* WMo₄Si₃ (No. 140), under +0.75% shear between [100] and [001]: PET-OMat-S (machine-learned potential) E_strained − E_unstrained 0.249 meV atom⁻¹, shear component of the stress tensor 0.738 GPa
* orthorhombic perovskite magnesium titanate: PBEsol bulk modulus B 194 GPa [measured: MgTiO3 (R-3): bulk modulus 161 GPa (single crystal, high-pressure single-crystal X-ray diffraction)]
* NaTaF6 (P42/mcm): PBEsol atomic volume 14 A^3/atom
* WMoSi₄C₆ (No. 156): rSCAN density of states within about 0.4 eV of the Fermi energy 0.294 states/eV per atom